Calculated properties

| Crystal | Space group | System | Method | Remark | Result | experimental value |
|---|---|---|---|---|---|---|
| monoclinic HfTaMoC₃ | C2/c | +2% [010] uniaxial strain, lateral dimensions fixed | DFT-PBE | - | electronic density of states near the Fermi level (within about 0.4 eV) 0.410 states/eV per atom; strain energy per atom 7.192 meV/atom; stress along the uniaxial loading direction (positive for tension) 9.849 GPa | - |
| TaMo3S8 | Imm2 | +1.5% biaxial strain in the (010) plane | r2SCAN+D3(BJ) | - | electronic density of states near the Fermi level (within about 0.4 eV) 0.243 states/eV per atom; strain energy per atom 6.609 meV/atom; mean biaxial stress (tension positive) 4.018 GPa | - |
| MgZr11Si8 | P4/m | - | DFT-PBE | - | electronic density of states near the Fermi level (within about 0.4 eV) 0.626 states/eV per atom | - |
| orthorhombic ordered ZrS₁.₅Te₀.₅ | Pmn2₁ | (010)-plane biaxial strain: -3%, cell clamped out of plane | SCAN | - | electronic density of states near the Fermi level (within about 0.4 eV) 0.332 states/eV per atom | - |
| trigonal Ga₃N₂As | P3m1 | - | DFT-PBEsol | - | electronic density of states near the Fermi level (within about 0.4 eV) 0.125 states/eV per atom | - |
| NbWMo2Se8 | P-6m2 | +1.5% uniaxial strain along [1-100], other dimensions held | GFN1-xTB (tight binding) | doubtful: it relaxed to a cell whose proportions differ from the given one's by over 8% | electronic density of states near the Fermi level (within about 0.4 eV) 0.334 states/eV per atom; strain energy per atom 1.799 meV/atom; stress along the uniaxial loading direction (positive for tension) 1.891 GPa | - |
| orthorhombic HfTaTi₆Si₈ | Pmm2 | - | TPSS | - | electronic density of states near the Fermi level (within about 0.4 eV) 0.591 states/eV per atom | - |
| orthorhombic TiVW₂N₂ | C222₁ | -3% (001) biaxial strain | DFT-r2SCAN | - | electronic density of states near the Fermi level (within about 0.4 eV) 0.387 states/eV per atom; strain energy per atom 39.91 meV/atom; mean biaxial stress (tension positive) -19.01 GPa | - |
| monoclinic NiCuIn₂ | C2/m | - | DFT-PBE | - | electronic density of states near the Fermi level (within about 0.4 eV) 0.369 states/eV per atom | - |
| monoclinic TiTaSi₄ | P2₁/m | - | DFT-PBEsol | - | electronic density of states near the Fermi level (within about 0.4 eV) 0.405 states/eV per atom | - |
| trigonal Nb₄RuAlC₂ | P3̄m1 | [0001], [112̄0] shear strain component = +6.75% | DFT-r2SCAN | - | electronic density of states near the Fermi level (within about 0.4 eV) 0.432 states/eV per atom; strain energy per atom 13.63 meV/atom; shearing stress 3.939 GPa | - |
| monoclinic Li₃V₃NbO₈ | C2/m | -3% (001) biaxial strain | DFT-PBE | - | electronic density of states near the Fermi level (within about 0.4 eV) 0.428 states/eV per atom; spin polarization near E_F 13.80 %; largest atomic spin magnetic moment 1.337 μ_B | - |
| Sr4Bi3 | I-43d | +2.4% uniaxial strain along [111] | DFT (LDA) | doubtful | electronic density of states near the Fermi level (within about 0.4 eV) 0.546 states/eV per atom | - |
| orthorhombic HfSn₃Se₈ | Cmmm | at 1.5 GPa | DFT-PBEsol | - | electronic density of states near the Fermi level (within about 0.4 eV) 0.350 states/eV per atom | - |
| tetragonal Fe₆Co₆PtNi | P4mm | - | DFT-r2SCAN | - | electronic density of states near the Fermi level (within about 0.4 eV) 0.545 states/eV per atom; spin polarization near E_F -51.60 %; largest atomic spin magnetic moment 3.118 μ_B | - |
| trigonal Ti₂SnMoS₈ | P3m1 | - | optB88-vdW | - | electronic density of states near the Fermi level (within about 0.4 eV) 0.310 states/eV per atom | - |
| Zr5Bi3Sb | P63/mcm | - | LAK | - | electronic density of states near the Fermi level (within about 0.4 eV) 0.610 states/eV per atom | - |
| hexagonal Hf₅Si₃ | P6₃/mcm | - | LAK | - | electronic density of states near the Fermi level (within about 0.4 eV) 0.431 states/eV per atom | - |
| orthorhombic Co₂NiSi₆ | Fmmm | - | DFT-PBE | - | electronic density of states near the Fermi level (within about 0.4 eV) 0.262 states/eV per atom | - |
| WN | P63mc | - | DFT-PBE | - | electronic density of states near the Fermi level (within about 0.4 eV) 0.371 states/eV per atom | - |
| WSnS4 | Imma | +1% uniaxial strain along [010] | DFT-PBEsol | - | electronic density of states near the Fermi level (within about 0.4 eV) 0.391 states/eV per atom; strain energy per atom 0.276 meV/atom; stress along the uniaxial loading direction (positive for tension) 0.334 GPa | - |
| hexagonal Ta₆AsP₅ | P6̄2m | +3% [0001] uniaxial strain, lateral dimensions fixed | DFT-PBE | - | electronic density of states near the Fermi level (within about 0.4 eV) 0.320 states/eV per atom | - |
| orthorhombic NbWMo₂S₈ | Pmm2 | - | DFT (LDA) | - | electronic density of states near the Fermi level (within about 0.4 eV) 0.298 states/eV per atom | - |
| orthorhombic Th₃Tl₅ | Cmcm | +1% (001) biaxial strain | DFT-r2SCAN | - | electronic density of states near the Fermi level (within about 0.4 eV) 0.555 states/eV per atom; strain energy per atom 2.144 meV/atom; mean biaxial stress (tension positive) 1.199 GPa | - |
| Si6C5Ge | P3m1 | - | SCAN | - | electronic density of states near the Fermi level (within about 0.4 eV) 0.132 states/eV per atom | - |
| Mo3ReS8 | Imm2 | -1% biaxial strain in the (010) plane | vdW-DF2 | - | electronic density of states near the Fermi level (within about 0.4 eV) 0.254 states/eV per atom | - |
| hexagonal Mg₂Ni | P6₂22 | -1.2% (112̄0) biaxial strain | DFT-PBE | - | electronic density of states near the Fermi level (within about 0.4 eV) 0.493 states/eV per atom; strain energy per atom 2.099 meV/atom; mean biaxial stress (tension positive) -1.615 GPa | - |
| Pb2CGe | Cm | - | DFT (LDA) | - | electronic density of states near the Fermi level (within about 0.4 eV) 0.331 states/eV per atom | - |
| LuMn6Sn6 | P6/mmm | on the lattice of LuRe6Sn6 | DFT-r2SCAN | - | electronic density of states near the Fermi level (within about 0.4 eV) 0.661 states/eV per atom; spin polarization near E_F -42.21 %; largest atomic spin magnetic moment 3.465 μ_B | unstrained LuMn6Sn6 (P6/mmm): ordered moment = 2.14 μB (for Mn, 2 K, neutron diffraction) |
| monoclinic ordered In₀.₅Ga₂.₅N₂As | Cm | - | DFT-PBEsol | doubtful | electronic density of states near the Fermi level (within about 0.4 eV) 0.049 states/eV per atom | - |
| trigonal ordered PtS₀.₇₅Se₁.₂₅ | P3m1 | +1.2% (0001) biaxial strain | r2SCAN+D3(BJ) | - | electronic density of states near the Fermi level (within about 0.4 eV) 0.160 states/eV per atom; strain energy per atom 3.404 meV/atom; mean biaxial stress (tension positive) 2.177 GPa | - |
| anti-Th3P4-type La₄Sb₃ | - | uniaxially strained by -1.6% along [111] | DFT-PBE | - | electronic density of states near the Fermi level (within about 0.4 eV) 0.951 states/eV per atom; strain energy per atom 1.564 meV/atom; stress along the uniaxial loading direction (positive for tension) -0.963 GPa | - |